| Compound | Space group | Theory | V/N [Å³/atom] | lab value |
|---|---|---|---|---|
| Ru2P2Se | P21/c | r2SCAN+rVV10 | 15.2 | - |
| CuZr$_{2}$O$_{5}$ | P$\bar{1}$, no. 2 | r²SCAN | 11.3 | - |
| Zr$_{2}$SnO$_{5}$ | P$\bar{1}$, no. 2 | r2SCAN+rVV10 | 13.5 | - |
| Sm4EuNi3C | P21/m | r²SCAN | 22.3 | - |
| Nb$_{2}$SeS$_{2}$ | P2$_{1}$/m, no. 11 | r2SCAN+rVV10 | 18.6 | - |
| NiSc$_{2}$O$_{4}$ | P$\bar{1}$, no. 2 | r2SCAN+U | 11.2 | - |
| SrCoO2F | P21/m | r2SCAN+U | 14.5 | - |
| Ta$_{2}$SiO$_{7}$ | P$\bar{1}$, no. 2 | r2SCAN+rVV10 | 12.6 | - |
| PdGeAs$_{2}$ | Pmc2$_{1}$, no. 26 | r2SCAN+rVV10 | 19.4 | - |
| chromium arsenide (CrAs) | P4/nmm, no. 129 | r2SCAN+rVV10 | 16.5 | CrAs (Pnma): volume 15.57 Å³/atom (diffraction) |
| TlPbI3 | Cmcm | r2SCAN+rVV10 | 40.6 | volume 40.81 Å³/atom (diffraction) |
| Au$_{2}$SnMoS$_{6}$ | P1, no. 1 | r2SCAN+rVV10 | 22.4 | - |
| chromium(III) fluoride (CrF$_{3}$) | R$\bar{3}$c, no. 167 | r2SCAN+U | 11.6 | - |
| Sr$_{2}$Mo$_{2}$O$_{5}$ | C2/c, no. 15 | r²SCAN | 13.9 | - |
| Ca$_{3}$InSbTe$_{3}$ | Pm$\bar{3}$m, no. 221 | r2SCAN+rVV10 | 31.2 | - |
| Bi$_{2}$FeO$_{5}$ | P1, no. 1 | r²SCAN | 14.4 | - |